Calculated properties

PET-OMAD-S (machine-learned potential) predicts that rhombohedral Ga2Al2BN5 (#160) has a volume per atom of 10 Å^3/atom.
LDA gives AuAgCl6 (R-3) a volume per atom of 21 Å^3/atom.
BEEF-vdW predicts that CdI2-type SiS2 (-1% uniaxial strain along [11-20]) has a volume per atom of 19 Å^3/atom. Experimentally, unstrained SiS2 (I-42d) has a volume of 21.34 Å³/atom (diffraction).
HSE12 gives TiZnSi (Cmcm) a volume per atom of 15 Å^3/atom.
HSE06 gives triclinic Mn2WCo3Pt3Ni3 (#2) a volume per atom of 13 Å^3/atom.
HSE06 gives orthorhombic manganese telluride (MnTe) (#36) a volume per atom of 32 Å^3/atom. As measured, MnTe (P63/mmc) has a volume of 25.25 Å³/atom (diffraction).
WC gives tetragonal intermetallic Au2AgZn (#123) a volume per atom of 16 Å^3/atom.
r²SCANh predicts that zinc-blende BP (F-43m) has a volume per atom of 12 Å^3/atom. As measured, it has a volume of 11.68 Å³/atom (diffraction).
PET-OMat-S (machine-learned potential) predicts that tetragonal In4NPSbAs (#82) has a volume per atom of 26 Å^3/atom.
PET-OMat-S+D3(BJ) (machine-learned potential) predicts that alpha-CO (#198) has a volume per atom of 21 Å^3/atom.
r2SCAN predicts that monoclinic Ga4Se3STe2 (#8) has a volume per atom of 28 Å^3/atom.
PBEsol gives orthorhombic intermetallic Nb5Pt (#65) a volume per atom of 17 Å^3/atom.